First-principles data

Q: What does OFR2 give for Li3Ag3Au5 (Cm) (remark: doubtful: it includes the strain energy of another functional's geometry)?
A: The enthalpy of formation is -0.30 eV/atom.

Q: What does DFT-r2SCAN give for a neutral vacancy on the O sublattice (next to 1 Te) in rhombohedral NiLa2Ba2Te2O12 (R-3) (38-atom cell)?
A: The avg. 1NN radial relaxation around the defect (+ outward, − inward) is 0.009 Å and the largest displacement of a host atom is 0.499 Å.

Q: What does DFT-HSE06 give for the rhombohedral PdBaGe2 (11-20) surface (R-3m) (6.4 Å film)?
A: The workfunction is 3.30 eV.

Task: estimate the PET-OMat-S (machine-learned potential) result for the monoclinic CdC4N2H4Cl2 (100) surface (C2/m) (5.8 Å film).
Answer: E_surf 0.05 J m⁻²

Task: estimate the r2SCAN+D3(BJ) result for Se incorporated on the S sublattice (site 3 of 4) in orthorhombic ReMoNb2S8 (Imm2) (1 in 16) (remark: doubtful: the average over energy may be far from the value at the Fermi level itself, and can even change the other way).
Answer: density of states N(E) averaged over approximately E_F ± 0.4 eV 0.459 states/eV per atom

Task: estimate the DFT-PBEsol result for the orthorhombic Ti2HfN (100) surface (Cmmm) (11.4 Å film).
Answer: workfunction 4.21 eV

Task: estimate the TM result for tetragonal SnGa2In (P4/nmm) (remark: doubtful).
Answer: density of states N(E) averaged over approximately E_F ± 0.2 eV 0.520 states/eV per atom

Q: What does DFT-HSE06 give for Mg substituting for W in WO3 (Pbcn) (1 in 8) (remark: doubtful: the cell isn't fully relaxed)?
A: The substitution energy E_sub is 8.10 eV.

Task: estimate the AM05 result for the (11-20) surface of Pt3Cu (R-3m) (4.1 Å film).
Answer: workfunction 5.01 eV

Q: What does DFT-r2SCAN give for P incorporated on the vanadium sublattice (site 1 of 3) in monoclinic V5S8 (C2/m) (20% P) (remark: doubtful)?
A: The cell length a is 11.54 Å, the lattice constant b is 6.912 Å and the volume change per atom is 5.957 %.

Task: estimate the DFT-PBEsol result for a film with its surfaces parallel to the (010) planes of Ru2LaB2 (about 9 Å thick, with Ce for the outermost La).
Answer: density of states N(E) averaged over approximately E_F ± 0.2 eV 1.342 states/eV per atom, spin polarization P close to the Fermi level 44.57 % and largest single-site spin moment (m_max) 0.465 μB

Task: estimate the SOGGA result for neutral N in an interstitial position in monoclinic MgCa4 (Cc) (30-atom cell).
Answer: density of states N(E) averaged over approximately E_F ± 0.4 eV 1.070 states/eV per atom

Q: What does DFT-r2SCAN give for hexagonal AlNiHf (P-62m)?
A: The density of states N(E) averaged over approximately E_F ± 0.4 eV is 0.418 states/eV per atom.

Task: estimate the vdW-DF2 result for the orthorhombic ZnCd2Mg2S5 (100) surface (Imm2) (8.0 Å film).
Answer: ionization energy 6.42 eV

Task: estimate the DFT-HSE06 result for Hg substituting for Zn (site 1 of 3) in Sr2PdAg3Zn4 (P-4m2) (25% Hg).
Answer: density of states N(E) averaged over approximately E_F ± 0.4 eV 0.407 states/eV per atom

Task: estimate the DFT-PBEsol result for the monoclinic ordered In0.6Al0.4P (100) surface (C2) (18.1 Å film).
Answer: E_surf 1.41 J m⁻²

Q: What does r2SCAN+D3(BJ) give for RhTeBr (C2/m)?
A: The volume per atom is 25.0 Å³ per atom.

Q: What does DFT-r2SCAN give for the (010) surface of Cs2AuCuSe2 (C2/m) (5.4 Å film)?
A: The electron affinity is 0.49 eV.

Q: What does DFT-r2SCAN give for Sn incorporated on the Ti sublattice (site 3 of 4) in rhombohedral Ti4Hf3CN6 (R3m) (25% Sn)?
A: The density of states N(E) averaged over approximately E_F ± 0.4 eV is 0.287 states/eV per atom.

Q: What does HISS+SOC give for Ba4PBiO (I4mm)?
A: The calculated band gap is 0.86 eV.

Q: What does HSE06+D3(BJ) give for a 2D form of rhombohedral Sn2Se3 (R-3m) (1 layer) (remark: doubtful: it includes the strain energy of another functional's geometry)?
A: The enthalpy of formation is -0.33 eV/atom.

Task: estimate the r2SCAN+SOC result for neutral B in an interstitial position in orthorhombic RhIr3Nb4 (Pmmm) (32-atom cell, from the pure elements) (remark: doubtful: it includes the strain energy of another functional's geometry).
Answer: defect formation energy 0.03 eV

Task: estimate the DFT-r2SCAN result for Sb incorporated on the Se sublattice (site 2 of 5) in trigonal Zn2Cd4Se5Te (P3m1) (1 in 15).
Answer: cell length a 4.255 Å, lattice parameter c 21.43 Å, average distance from the dopant site to its 4 nearest neighbors 2.726 Å and volume change per atom 0.797 %

Q: What does DFT-r2SCAN give for Nb incorporated on the Cr sublattice in cubic Fe2CrV (F-43m) (1 in 8) (remark: doubtful)?
A: The density of states N(E) averaged over approximately E_F ± 0.4 eV is 0.885 states/eV per atom, the spin polarization P close to the Fermi level is 43.04 %, the M_tot per cell is 26.9 μB and the largest single-site spin moment (m_max) is 2.234 μB.

Task: estimate the DFT-PBEsol result for the rhombohedral Al3CuCo (11-20) surface (R3m) (5.5 Å film).
Answer: mean nearest-neighbor separation 2.457 Å, film thickness measured between the outermost atomic centers 4.391 Å and minimum interatomic distance 2.296 Å

Q: What does DFT-r2SCAN give for monoclinic Cd11AlFe2 (Cm)?
A: The magnetic moment per atom is 0.34 μB/atom.

Q: What does MS-PBEl give for orthorhombic UPO4Cl (Cmcm)?
A: The magnetic moment per atom is 0.29 μB/atom.

Task: estimate the EAM (force field) result for Pd4Cu (Fmmm).
Answer: Hill-averaged shear modulus G_H 48.12 GPa, VRH-averaged elastic modulus E 132.4 GPa, C11 257.5 GPa, C12 118.6 GPa, C13 160.0 GPa and C33 204.1 GPa

Task: estimate the r2SCAN0 result for a neutral vacancy on the Fe sublattice in monoclinic FeRbSe2 (C2/c) (32-atom cell).
Answer: calculated occupied-unoccupied gap 0.850 eV, M_tot per cell 4 μB and largest single-site spin moment (m_max) 3.837 μB

Task: estimate the HSE12 result for the monoclinic MgGeN2 (010) surface (P2_1/c) (9.8 Å film).
Answer: calculated smallest valence-to-conduction band gap at the same k-point 3.856 eV
Experimentally, MgGeN2 (Pna21) has a band gap of 4.28 eV (film, optical transmittance).

Q: What does DFT-r2SCAN give for Mn incorporated on the Co sublattice in tetragonal GaCoGe (P4/nmm) (1 in 8)?
A: The density of states N(E) averaged over approximately E_F ± 0.4 eV is 0.347 states/eV per atom, the spin polarization P close to the Fermi level is 3.70 %, the M_tot per cell is 8.016 μB and the largest single-site spin moment (m_max) is 3.128 μB.

Q: What does DFT-r2SCAN give for Ga incorporated on the Si sublattice in orthorhombic W2Si (Fddd) (1 in 12)?
A: The substitution energy E_sub is 1.25 eV.